Calculations on Bi1 Na1 S1 Te1 (Pmm2) with PBE yield a cell length a of 4.363 Å, a lattice constant b of 5.830 Å, a cell length c of 13.47 Å, a volumetric mass density of 5.692 g/cc and an avg. NN distance rNN of 2.881 Å.

With LAK, we obtain for Ge1 Hf1 O8 Zr2 (Amm2) a me* of 0.64 m0.

With PBEsol, we obtain for Co2 Ge4 Ni1 Pd1 (Pm) (uniaxial [010] strain of +2%) a density of states within about 0.2 eV of the Fermi energy of 0.303 states/eV per atom, a ΔE vs. the undeformed cell of 0.969 meV per atom and a stress along the uniaxial loading direction (positive for tension) of 1.517 GPa.

Calculations on Al1 O3 Sc1 (I4/mcm) with PBEsol yield a theoretical bandgap energy of 2.73 eV.

With PBE, we obtain for Pb4C3Ge (P-43m) (-1.5% uniaxial strain along [110]) a cell volume per atom of 22.1 Å³ per atom.

Calculations on Cu12 Sb1 Sn3 (Pmm2) with PET-OMat-S (machine-learned potential) (remark: without LO-TO splitting) yield an ω_max(Γ) of 211 cm⁻¹.

With PBE, we obtain for half-Heusler YNiBi (F4̄3m) a G_VRH of 48.25 GPa, an isotropic Young's modulus in the Voigt–Reuss–Hill (VRH) scheme of 120.5 GPa, an elastic stiffness constant C11 of 159.9 GPa, an elastic stiffness constant C12 of 39.96 GPa and an elastic stiffness constant C44 of 41.70 GPa.

With PBE, we obtain for Mo1 Nb1 (R3̄m) a theoretical bandgap energy of 0.00 eV.

With LDA, we obtain for SnMoS4 (P2/m) a density of states within about 0.2 eV of the Fermi energy of 0.393 states/eV per atom, a G_VRH of 35.48 GPa and an isotropic Young's modulus in the Voigt–Reuss–Hill (VRH) scheme of 87.49 GPa.

With LDA, we obtain for Ag5 Ni1 Sn2 (Pmm2) (uniaxial [001] strain of +2.4%) a maximum first-shell bond length around tin of 3.087 Å and a ⟨ε⊥⟩ of -0.814 %.

Calculations on a free-standing 2D crystal of Mo1 S2 Se2 W1 (biaxial strain ε∥ = +0.75%) with HSE06@PBE yield a theoretical min. direct gap of 2.062 eV.

Calculations on alpha-LiAlO₂ (R3̄m) (under biaxial strain of +1.5% in the (0001) plane, other dimensions fixed) with HSE06@PBE yield a theoretical bandgap energy of 7.85 eV.

Calculations on C1 Nb2 Si1 (R3̄m) (at a pressure of 10 GPa) with PBE yield a volume change of -4.708 %.

Calculations on As2 Ga1 In2 P1 (I4̄m2) with PBE+D3(BJ) yield a cell volume per atom of 25.6 Å³ per atom.

Calculations on Cu2Mn2AsSb (P4mm) with LDA (remark: not the ground state) yield a density of states within about 0.2 eV of the Fermi energy of 0.584 states/eV per atom, a spin polarisation near the Fermi level of -40.14 % and a maximum atom-resolved spin moment of 3.919 Bohr magnetons.

Calculations on N3 Sc2 Y1 (I4/mmm) with r2SCAN yield a cell volume per atom of 12.6 Å³ per atom.

Calculations on B2 P3 Sc1 (Cmcm) with LDA (remark: doubtful: it includes the strain energy of another functional's geometry) yield an E_f of -0.29 eV atom⁻¹.

Calculations on Al2 Ga3 In1 N6 (P4̄m2) ((110) in-plane biaxial strain of -0.75%) with PET-OMat-S (machine-learned potential) (remark: without LO-TO splitting) yield an ω_max(Γ) of 756 cm⁻¹.

With PBEsol, we obtain for hcp Ni (P63/mmc) (-0.8% biaxial strain in the (11-20) plane) a cell volume per atom of 10.3 Å³ per atom. In the lab, unstrained Ni (Fm-3m) shows a volume of 10.94 Å³/atom (diffraction).

Calculations on Cr1 Mo1 N3 W1 (R32) with PBEsol yield a cell volume per atom of 9.4 Å³ per atom.

Calculations on Al1 Ga1 O3 (I4/mcm) with PBEsol yield a hole conductivity effective mass (directional harmonic mean) of 1.316 m0.

Calculations on O3 Sb2 (Fdd2) (lattice fixed to that of Au₂O₃) with PBEsol yield a me* of 0.24 m0.

With r2SCAN, we obtain for GeSiO4 (F-43m) (remark: doubtful) a hole conductivity effective mass (directional harmonic mean) of 1.742 m0.

Calculations on S5 Ta1 V1 (Pm) with PBEsol yield a volumetric mass density of 4.653 g/cc, an avg. NN distance rNN of 2.282 Å, a cell length a of 4.595 Å, a lattice constant b of 4.150 Å, a cell length c of 7.344 Å and a conventional unit-cell parameter β of 91.54 °.

Calculations on Hf1 S2 Se2 Zr1 (Pm) (uniaxial [010] strain of +2.4%) with LDA yield a cell volume per atom of 22.2 Å³ per atom.

Calculations on Al1 Co1 F7 Tl2 (Imma) with PBE+U yield a cell volume per atom of 15.3 Å³ per atom.

With PBEsol, we obtain for HfZr2CN2 (P3m1) (-1.2% uniaxial strain along [0001]) a cell length a of 3.248 Å, a cell length c of 7.816 Å, a volumetric mass density of 9.326 g/cc, an avg. NN distance rNN of 2.270 Å, a minimum first-shell distance around C of 2.259 Å and a maximum first-shell bond length around carbon of 2.298 Å.

Calculations on Cd2TiSiO6 (Fm-3m) with r2SCAN+D3(BJ) yield an E_f of -2.31 eV atom⁻¹.

Calculations on Cd2GaTaP4 (Pmm2) (on the lattice of Cd2GaTaAs4) with PET-OMat-S (machine-learned potential) (remark: without LO-TO splitting) yield an ω_max(Γ) of 359 cm⁻¹.

Calculations on NbTaMo2 (P4/mmm) with PET-OMAD-S (machine-learned potential) yield a cell volume per atom of 16.3 Å³ per atom.

With PBEsol, we obtain for Al5 Ti2 W1 (Pmm2) ((001) in-plane biaxial strain of +1%) a maximum first-shell bond length around aluminum of 2.945 Å and a lattice strain perpendicular to the (001) planes of -1.040 %.

Calculations on Mn1 Ni1 P1 (P6̄2m) ((112̄0) in-plane biaxial strain of +0.8%) with PBEsol yield a net magnetization of 0.75 Bohr magnetons per atom.